{"compound": "MgSb2O6", "space_group": "P-31m", "method": "HSE06 hybrid DFT", "volume per atom [Å³/atom]": 11.7, "experimental value": "MgSb2O6 (P42/mnm): volume = 10.97 Å³/atom (diffraction)"}